DFT results

Crystal  Space group  System  Theory  Remark  Result  observed
GeO2Zn  Cmc21  on the lattice of SnGeO2  rev-vdW-DF2  -  harmonic average of the effective mass of holes over crystal directions 2.040 m0  -
VTi3Si2Ge2  Pm  -1.2% biaxial strain in the (010) plane  PBE  -  electronic DOS in a window of about ±0.2 eV centered on the Fermi energy 0.531 states/eV per atom  -
ordered PbZr0.5Hf0.5O3  P4mm  -  LDA  -  harmonic average of the effective mass of holes over crystal directions 0.570 m0  -
Co2Fe2Ni3Pd  Pmm2  -  EAM (force field)  -  Voigt–Reuss–Hill shear modulus 54.44 GPa; Hill Young's modulus EH 145.9 GPa  -
3R-AgO2Sc  -  -  optB88-vdW  -  calculated lowest direct band-gap energy E_dir 3.009 eV  -
ordered Ba0.5Sr0.5HfO3  Pmm2  -  MACE-MPA-0 (machine-learned potential)  without LO-TO splitting  maximum zone-center phonon frequency (no LO-TO splitting) 770 cm⁻¹  -
CoMn3Ni4  Cmmm  -1.6% biaxial strain in the (001) plane  PBE  doubtful  electronic DOS in a window of about ±0.2 eV centered on the Fermi energy 0.891 states/eV per atom; spin polarization ratio near the Fermi energy -32.62 %; E_strain 5.882 meV atom⁻¹  -
I2S  P42/mnm  -  rev-vdW-DF2  -  CBM effective mass 0.38 m0  -
MnTe  P63/mmc  +2.4% biaxial strain in the (0001) plane, other dimensions held  WC  -  net spin moment 1.20 Bohr magnetons per atom  -
hcp Re  P63/mmc  +1.5% biaxial strain in the (0001) plane  r2SCAN  doubtful  mean Fermi velocity ⟨vF⟩ 4.761 10⁵ m/s  -
Al2LuO6Sc  I-42m  -  LDA  -  cell volume per atom 9.3 Å3/atom  -
tetragonal S2Si  I-42d  -4.5% uniaxial strain along [100]  LDA  -  cell volume per atom 20.2 Å3/atom  unstrained S2Si (I-42d): volume = 21.34 Å³/atom (diffraction)